Calculated properties

Within HSE06, Ca-site Mg (6-fold site) in rhombohedral Ca4PdO6 in R-3c (substitution level 1/16) is found to have a calculated max. energy gap near EF of 3.667 eV and a calculated E_LUMO − E_HOMO of 3.667 eV.

Within r²SCAN, In-site Hf in chalcopyrite CuInS2 in I-42d (substitution level 1/8) is found to have a ΔE_sub of -0.84 eV.

The (100) surface of BaCaZnP2 in Cmc21 (6.3 Å film) was studied in optB88-vdW, where its ionization potential (IP) equals 3.76 eV.

Within r²SCAN, the (010) orthorhombic TlCNS surface in Pbcm (16.7 Å thick) is found to have a surface energy σ of 0.17 J m-2.

Ni2GeS4 in Fd-3m was studied in r²SCAN, where its cell volume per atom equals 16.7 Å3/atom.

Within r²SCAN, tetragonal Cs2InBr4Cl in I4mm (remark: doubtful) is found to have a directional harmonic mean hole mass ⟨1/mh*⟩⁻¹ of 1.597 mₑ.

chalcopyrite-type ZnGeP2 was studied in r2SCANh, where its calculated max. energy gap near EF equals 1.995 eV and its calculated E_LUMO − E_HOMO equals 1.995 eV. Measurements on it find a band gap of 2.2 eV (chalcopyrite, 298 K).

Within r²SCAN, monoclinic V3Ni2Ir in C2/m is found to have an average nearest-neighbor distance around Ir (CN = 12) of 2.611 angstrom and an average nearest-neighbor distance around Ni (CN = 12) of 2.586 angstrom.

the (11-20) hexagonal HfIrGe surface in P6_3mc (10.6 Å thick) was studied in PET-OMat-S (machine-learned potential) (remark: doubtful: the cells may differ in a second way, such as a distortion that only some of them made, so their differences needn't come from the stated change), where its surface energy σ equals 1.42 J m-2.

Within GGA-PBEsol, a neutral Ti vacancy (site 2 of 2) in rhombohedral Ti3PtSe6 in R-3 (30 atoms per supercell, pure elements as reference) is found to have an energy of formation of 3.56 eV.

Within rVV10, a sheet of Na2PdCl6 in R-3 (3 layers) is found to have a cleaving energy of 0.29 J m-2.

the (110) cubic TiVRhGa surface in F-43m (8.6 Å thick) was studied in HSE06, where its calculated band gap equals 0.00 eV.

rhombohedral Ra2AsI in R-3m was studied in HSE06, where its cell volume per atom equals 46.1 Å3/atom.

Within HSE06, the (110) tetragonal Sc2Au3Ag surface in P4mm (5.0 Å thick) is found to have a calculated band gap of 0.00 eV.

Within MACE-MPA-0 (machine-learned potential), CsK2Cr3Te6 in C2/m is found to have a ΔHf of -0.55 eV atom⁻¹.

N-site S (site 3 of 6) in monoclinic Hf2Zr2N3 in Cm (substitution level 1/18) was studied in MS0 (remark: doubtful: the cells may differ in a second way, such as a distortion that only some of them made, so their differences needn't come from the stated change), where its D(E) averaged from about 0.4 eV below to about 0.4 eV above EF equals 0.411 states/eV per atom.

A neutral Al vacancy (site 1 of 2) in monoclinic Ga2Al3As5 in C2 (40 atoms per supercell, pure elements as reference) was studied in HSE06 (remark: doubtful: it includes the strain energy of another functional's geometry), where its energy of formation equals 4.68 eV.

hexagonal ScZrSnC in P-6m2 was studied in TM, where its D(E) averaged from about 0.4 eV below to about 0.4 eV above EF equals 0.360 states/eV per atom.

Mn substituting for Cr in Zn2CrAl3O8 in R-3m (1 in 4) was studied in GGA-PBEsol, where its net magnetic moment of the simulation cell (spin only) equals 13 Bohr magnetons and its highest spin magnetic moment among all atomic sites equals 3.353 Bohr magnetons.

Within GGA-PBEsol, As substituting for Sb (8-fold site) in CuZr2Sb3 in P-4m2 (1 in 12) is found to have an a-axis lattice constant of 3.861 angstrom, a cell length c of 8.506 angstrom, an average nearest-neighbor distance at the 8-coordinate dopant site of 2.773 angstrom and a relative variation of the volume per atom of -1.423 %.

Within r2SCAN+SOC, Sc5Ti3N8 in R-3m is found to have a ΔHf of -2.11 eV atom⁻¹.

monoclinic Cd4ZnTe5 in Cm was studied in AM05, where its calculated max. energy gap near EF equals 0.689 eV and its calculated E_LUMO − E_HOMO equals 0.689 eV. In the lab, Cd4ZnTe5 (alloy, F-43m) shows a band gap of 1.57 eV (300 K, optical transmission cut-on).

trigonal NbVI6 in P-31m was studied in r2SCAN0, where its highest spin magnetic moment among all atomic sites equals 2.607 Bohr magnetons.

Within HSE06, monoclinic Ni5S5O3 in Cm is found to have a D(E) averaged from about 0.4 eV below to about 0.4 eV above EF of 0.358 states/eV per atom.